[HSE03] ordered W₀.₅Mo₀.₅O₃, atomically thin sheet (remark: doubtful): CBM depth below vacuum = 7.95 eV
[EAM (force field)] CoAgCu6 in P4/mmm, -1% biaxial strain in the (001) plane: strain-induced change in total energy = 0.724 meV/atom, ⟨σ∥⟩ (tension positive) = -0.966 GPa
[GGA-PBEsol] MnNiP in P-62m, (10-10) biaxial strain, ε∥ = +2.4%, ε⊥ = 0 (remark: doubtful): strain-induced change in total energy = 16.36 meV/atom
[GGA-PBE] LaFe₄As₁₂ in Im-3, cell parameters taken from LaFe₄P₁₂ (remark: doubtful): average DOS within approximately ±0.4 eV of the Fermi level = 0.307 states/eV per atom
[r²SCAN] MnRu₃ in R-3m (remark: not the ground state): average DOS within approximately ±0.2 eV of the Fermi level = 1.048 states/eV per atom, Fermi velocity averaged over the Fermi surface = 4.257 10⁵ m/s, spin polarisation near the Fermi level = 30.82 %, largest local spin magnetic moment μ_spin = 3.523 μ_B
[GGA-PBEsol] CsMn2P2 in I4/mmm, +1.6% biaxial strain in the (001) plane: average DOS within approximately ±0.2 eV of the Fermi level = 0.688 states/eV per atom, spin polarisation near the Fermi level = -69.94 %, largest local spin magnetic moment μ_spin = 1.742 μ_B, strain-induced change in total energy = 3.802 meV/atom, ⟨σ∥⟩ (tension positive) = 1.872 GPa; vs expt.: unstrained CsMn2P2 (I4/mmm): ordered moment = 2.94 μB (for Mn, 3.5 K, neutron powder diffraction)
[PBE+rVV10L] TePBr in P-6m2: average DOS within approximately ±0.2 eV of the Fermi level = 0.603 states/eV per atom
[LDA] MnPdNi2 in Pmmm, on the lattice of MnFeNi2: average DOS within approximately ±0.4 eV of the Fermi level = 1.169 states/eV per atom, largest local spin magnetic moment μ_spin = 2.612 μ_B
[LDA] TaNbCN in R3m: formation energy from the elements = -1.05 eV per atom
[GGA-PBE] ZrOTe in F-43m: formation energy from the elements = -0.80 eV per atom
[GGA-PBEsol] Cd₂Zn₂S₃Te in P3m1: volume per atom = 23.8 Å³/atom
[PW91] indium(II) sulfide, atomically thin sheet, ε_biax = -1% in plane: calculated lowest direct band-gap energy E_dir = 2.200 eV